1. face-centered cubic Pt, +1% biaxial strain in the (110) plane, other dimensions held: DFT (PBEsol) electronic DOS in a window of about ±0.2 eV centered on the Fermi energy 1.820 states/eV per atom, average Fermi velocity 4.252 10⁵ m/s, Drude plasma energy ħω_p averaged over directions 8.688 eV, direction-averaged resistivity scaling figure of merit (ρ0λ) 3.492 10⁻¹⁶ Ω m², total energy per atom referenced to zero strain 5.835 meV atom⁻¹, half-trace of the in-plane stress tensor (compression negative) 5.880 GPa; vs experimental value: unstrained Pt (Fm-3m): plasma energy 6.6 eV (300 K, infrared Drude fit)
2. MgNZr3 [Pmmm, #47]: GAM electronic DOS in a window of about ±0.2 eV centered on the Fermi energy 0.566 states/eV per atom
3. Ge3S2Se2Sn3Te2 [Cm, #8]: HSE06 hybrid DFT (remark: doubtful: it relaxed to a cell whose proportions differ from the given one's by over 8%) calculated electronic band gap 0.83 eV
4. Ta2NbN3 [P63/mmc]: r2SCAN+SOC formation enthalpy -1.09 eV per atom
5. AlCLu3 [Pm-3m, #221], on the lattice of Sc3AlC: SCAN+rVV10 electronic DOS in a window of about ±0.2 eV centered on the Fermi energy 0.185 states/eV per atom
6. Na3SbS4 [P-43m]: r2SCAN meta-GGA (remark: doubtful) hole eff. mass (directional harmonic avg.) 2.648 m0
7. K4CdN2 [R-3m]: PET-OMAD-S (machine-learned potential) formation enthalpy 0.23 eV per atom
8. Mg3Y [I4/mmm, #139]: DFT (PBEsol) phonon resistivity ρph perpendicular to c at T = 300 K 33.41 μΩ·cm, phonon-induced electrical resistivity in the c direction at 300 K 23.20 μΩ·cm, EPC constant λ 0.334, electron mean free path at 300 K 7.140 nm
9. C2CuNa [P4/mmm, #123], -1% uniaxial strain along [100]: HSE06 hybrid DFT calculated electronic band gap 1.99 eV
10. AlInMgTe4 [I-4, #82]: PET-OMat-S (machine-learned potential) bulk modulus 23 GPa
11. theta-TaN [P-6m2], +0.75% biaxial strain in the (10-10) plane: r2SCAN+SOC electronic DOS in a window of about ±0.2 eV centered on the Fermi energy 0.025 states/eV per atom, total energy per atom referenced to zero strain 3.042 meV atom⁻¹, half-trace of the in-plane stress tensor (compression negative) 5.993 GPa
12. TaW3 [P4/mmm, #123]: DFT (PBEsol) formation enthalpy -0.09 eV per atom
13. NiAs-type SeTi, -2% biaxial strain in the (11-20) plane: DFT-LDA electronic DOS in a window of about ±0.2 eV centered on the Fermi energy 0.689 states/eV per atom, total energy per atom referenced to zero strain 10.18 meV atom⁻¹, half-trace of the in-plane stress tensor (compression negative) -5.161 GPa
14. hexagonal MoP: DFT (PBEsol) mean atomic volume 14.1 Å³ per atom; vs experimental value: volume 14.35 Å³/atom (diffraction)
15. MnGa4 [Pnnm]: SevenNet-0 (machine-learned potential) (remark: not the ground state; without LO-TO splitting) highest Γ-point phonon frequency 228 cm^-1
16. ordered Ge0.2Si0.8C [P3m1, #156]: DFT (PBEsol) low-frequency dielectric constant 10.7
17. CaPtPb2O6 [Cmmm], +3% uniaxial strain along [100]: MACE-MPA-0 (machine-learned potential) softest optical mode frequency at q = 0 (negative if unstable) 59.66 cm^-1
18. ZnPt2Si2 [C2/m]: r2SCAN meta-GGA average of the 18 shortest interatomic distances from the Zn site 3.220 Å
19. BiCa2O6Sb [C2/m, #12]: SevenNet-0+D3(BJ) (machine-learned potential) mean atomic volume 14.0 Å³ per atom
20. NTi2 [P-3m1, #164]: PET-OMat-S (machine-learned potential) (remark: doubtful: the cell is unstable against strain in DFT) G_Hill 61.13 GPa, E_VRH 162.9 GPa, C11 327.4 GPa, C12 79.97 GPa, C13 79.28 GPa, C33 325.4 GPa
21. Cd5MgSSe5 [R3, #146]: DFT (PBEsol) (remark: without LO-TO splitting) highest Γ-point phonon frequency 281 cm^-1
22. BaLi2Sb2Sr [P-4m2, #115]: r2SCAN meta-GGA average electronic part of the relative permittivity 6.341, polarization-averaged long-wavelength refractive index 2.518
23. AgTe2Y [R3m, #160]: r2SCAN+SOC formation enthalpy -0.86 eV per atom
24. Au4Cr [C2/m, #12], +3% biaxial strain in the (001) plane: PBEsol+DMFT calculated electronic band gap 0.00 eV
25. B2Al4P5As [P3m1], -0.75% biaxial strain in the (0001) plane: MS2 calculated minimum direct energy gap 1.259 eV
26. SbGaO3 [Pcca]: r2SCAN meta-GGA (remark: without LO-TO splitting) highest Γ-point phonon frequency 806 cm^-1
27. Nb2WAu2 [I4/mmm]: DFT (PBEsol) ρ0λ within the basal plane 20.43 10⁻¹⁶ Ω m², ρ0λ along c 14.23 10⁻¹⁶ Ω m², isotropic Poisson ratio (VRH) 0.340, polycrystalline P-wave velocity 4.659 km/s, transverse acoustic velocity vT in polycrystalline form 2.294 km/s, elastic-constant Debye temperature TD 299.4 K
28. ordered Cd0.75Zn0.25Se [R3m, #160], at 2 GPa: r2SCAN meta-GGA softest optical mode frequency at q = 0 (negative if unstable) 24.85 cm^-1
29. Au2GaInSe4 [I-4, #82]: DFT (PBEsol) formation enthalpy -0.27 eV per atom
30. Hg5S7Zn2 [I-4m2, #119]: r2SCAN meta-GGA mean atomic volume 24.0 Å³ per atom
31. LaO9Ru3Sr2 [P-3m1, #164]: DFT (PBEsol) mean atomic volume 12.0 Å³ per atom
32. B2Hf3S2Zr [P3m1, #156]: MACE-MPA-0 (machine-learned potential) C44 112.2 GPa, isotropic Poisson ratio (VRH) 0.226, polycrystalline P-wave velocity 5.737 km/s, transverse acoustic velocity vT in polycrystalline form 3.414 km/s, elastic-constant Debye temperature TD 445.9 K